First-principles data

With r2SCAN+U, we obtain for Cr1 F6 Re1 [I4/mmm] a volume of 16.5 Å³ per atom. Calculations on Fe1 Nb1 O6 Sr2 [C2/m] with r²SCAN yield a volume of 12.5 Å³ per atom. With r²SCAN, we obtain for La2NH3 [R3m] a volume of 16.1 Å³ per atom. With r2SCAN+U, we obtain for Fe2 Gd1 O6 Y1 [Pmc21] a volume of 11.5 Å³ per atom. With r2SCAN+rVV10, we obtain for Cl3 Hf1 N3 Ti2 [Aea2] a volume of 18.7 Å³ per atom. Calculations on Ca1 Cl3 Na3 [Pm-3m] with r2SCAN+rVV10 yield a volume of 26.5 Å³ per atom. With r²SCAN, we obtain for Ru1 Se2 [Pnnm] a volume of 18.4 Å³ per atom. Experiment gives Ru1 Se2 (Pa-3) a volume of 17.42 Å³/atom (diffraction). With PBE, we obtain for TaCo3Si2 [P6/mmm] a volume of 12.3 Å³ per atom. With r2SCAN+rVV10, we obtain for Ag1 P2 S6 V1 [P2/c] a volume of 20.5 Å³ per atom. In experiments on Ag1 P2 S6 V1 (P2/c), the volume is 20.47 Å³/atom (diffraction). Calculations on Pt1 Tl2 [I4/mcm] with r²SCAN yield a volume of 24.1 Å³ per atom. Calculations on Ba2(SO3)(SO4) [P21/m] with r2SCANh yield a volume of 15.4 Å³ per atom. With PBE+U, we obtain for CoF3 [C2/c] a volume of 13.3 Å³ per atom. In the lab, CoF3 (R-3c) shows a volume of 12.09 Å³/atom (diffraction).